First-principles data

Q: What does DFT (LDA) give for an isolated sheet of ReSSe?
A: The work function is 4.6 eV.

Q: What does PET-OMat-S (machine-learned potential) give for Li2Cu2MoS4 in I-42m, tetragonal?
A: The bulk modulus B0 is 48 GPa.

Task: estimate the PBE+D3(BJ) result for In3GaSe4 in P3m1, trigonal (+2% uniaxial strain along [11-20]).
Answer: volume 28 Å³ per atom

Task: estimate the PBE+D3 result for GaAl11 in Amm2, orthorhombic.
Answer: DOS within ~0.4 eV of EF 0.388 states/eV per atom

Task: estimate the DFT-PBE result for Cs2BrI in P4/mmm, tetragonal.
Answer: E_f -1.7 eV/atom

Task: estimate the PET-OMAD-S (machine-learned potential) result for CuAlAsBr in I212121, orthorhombic (-0.8% biaxial strain in the (001) plane).
Answer: volume 23 Å³ per atom

Q: What does DFT-PBEsol give for Ru4RhCo3 in Pmm2, orthorhombic (-1% biaxial strain in the (001) plane)?
A: The volume is 12 Å³ per atom.

Experimentally, unstrained La2O3 (P-3m1) has a highest zone-centre phonon of 408 cm⁻¹ (single crystal, Raman spectroscopy).
Q: What does DFT-PBEsol give for hexagonal La2O3 in P-3m1, trigonal (+0.75% biaxial strain in the (0001) plane) (remark: without LO-TO splitting)?
A: The highest phonon wavenumber at q = 0 (without LO–TO splitting) is 437 cm-1.

Task: estimate the DFT-PBE result for PtNiAl3 in P3m1 (+1% biaxial strain in the (0001) plane).
Answer: lattice strain Δd/d0 of the (0001) planes -0.478 %

Q: What does DFT-PBE give for W4PBr in P4mm, tetragonal (on the lattice of W4PI)?
A: The calculated energy band gap is 0.0 eV.

Task: estimate the PET-OMat-S (machine-learned potential) result for ZrPt7Si5Ge3 in Pm, monoclinic.
Answer: E_f -0.6 eV/atom

Task: estimate the PET-OMat-S (machine-learned potential) result for Mg2PdZn in P4/mmm, tetragonal (-2% uniaxial strain along [110]).
Answer: lowest Γ-point phonon frequency excluding acoustic modes (imaginary reported as negative) 99.52 cm-1